MS-B86bl run on Ca-Pd-Bi compound Ca2Pd3Bi in #166 (remark: doubtful: it includes the strain energy of another functional's geometry) finished: ΔEf = -0.65 eV atom⁻¹
HSE06 run on Ti4InC2P in #187, (11-20) surface, 4.7 Å film finished: density of states within about 0.2 eV of the Fermi energy = 0.324 states/eV per atom
r²SCAN run on ceria (CeO2), (111) surface, 15.6 Å film finished: conduction band minimum below the vacuum level = 4.42 eV; vs expt.: CeO2 (Fm-3m): electron affinity = 4 eV (from conduction band minimum versus vacuum)
rVV10 run on MoReS3Te in #6 finished: bulk modulus = 47 GPa
r2SCAN+rVV10 run on zirconium selenide ZrSe2 in #186, two-dimensional crystal, 2 layers finished: effective mass of electrons = 0.40 m0
HISS run on WSTe in Imm2 finished: effective mass of electrons = 0.45 m0
PET-MAD-S 1.6 (machine-learned potential) run on silver bismuth fluoride AgBiF4 in #123, (101) surface, 9.8 Å film finished: surface energy σ = 0.36 J/m^2
MACE-MPA-0 (machine-learned potential) run on Ag-Cu-Al compound AgCuAl in #107 finished: average volume per atom = 14.7 Å^3/atom
WC run on Ga4Al2N3AsP2 in #146 (remark: doubtful: it includes the strain energy of another functional's geometry) finished: ΔEf = -0.45 eV atom⁻¹
r²SCAN run on Sc-Ag-Zn compound ScAg2Zn in #63, (010) surface, 10.2 Å film finished: density of states within about 0.2 eV of the Fermi energy = 0.483 states/eV per atom
rev-vdW-DF2 run on Ga3Al3N5As in #156, neutral F interstitial, 48-atom cell, from the pure elements (remark: doubtful: it includes the strain energy of another functional's geometry) finished: E_form = -3.51 eV
r²SCAN run on BaNiO3 in P63mc, (11-20) surface, 8.4 Å film finished: calculated energy band gap = 1.01 eV
PBEsol run on CsNiBr3 in P63/mmc finished: calculated largest gap near EF = 0.646 eV, calculated energy of the lowest unoccupied state relative to the highest occupied state = 0.646 eV
HSE06 run on ordered Cd0.8Hg0.2Se0.2Te0.8 in #8 finished: length of lattice vector a = 7.944 Å, cell length b = 4.586 Å, c = 18.87 Å, density ρ = 6.049 g/cm³, average nearest-neighbor distance ⟨dNN⟩ = 2.785 Å, β (conventional cell) = 98.10 degrees
r²SCAN run on Ti-Cu-Al compound Ti5CuAl4 in #123 finished: average volume per atom = 15.6 Å^3/atom
PBEsol run on Mg-La-Cu-Zn compound MgLa2Cu3Zn4 in #115, neutral antisite Cu on the Zn sublattice (site 1 of 3), 40-atom cell finished: density of states within about 0.4 eV of the Fermi energy = 0.687 states/eV per atom
PET-OMAD-S (machine-learned potential) run on Ga4NP2As in #8 finished: average volume per atom = 18.1 Å^3/atom
optB88-vdW run on Ti-Nb-Cu compound TiNb2Cu in #99, (110) surface, 6.9 Å film (remark: doubtful: it includes the strain energy of another functional's geometry) finished: surface energy σ = 2.20 J/m^2
r2SCAN+SOC run on Zr-Zn-Sn compound Zr5ZnSn3 in #193, Al-on-Zn substitution, 1 in 4 finished: density of states within about 0.4 eV of the Fermi energy = 0.656 states/eV per atom
PBEsol run on scandium cobalt antimonide Sc4CoSb in #15, (010) surface, 12.2 Å film finished: calculated energy band gap = 0.00 eV
r²SCAN run on ordered Ba0.5Sr0.5AlNbO5 in #5 finished: ΔEf = -3.25 eV atom⁻¹
HSE06 run on magnesium zinc oxide MgZn2O3 in #20, (110) surface, 8.6 Å film finished: calculated energy band gap = 2.89 eV; vs expt.: MgZn2O3 (alloy, P63mc): band gap = 3.99 eV (film, optical transmission)
AK13 run on sodium silver gallium telluride NaAgGa2Te4 in #82 finished: effective mass of electrons = 0.26 m0
r2SCAN+D3(BJ) run on tantalum tungsten molybdenum nitride TaW3Mo2N6 in #156, neutral N vacancy (site 6 of 6), 48-atom cell finished: density of states within about 0.4 eV of the Fermi energy = 0.583 states/eV per atom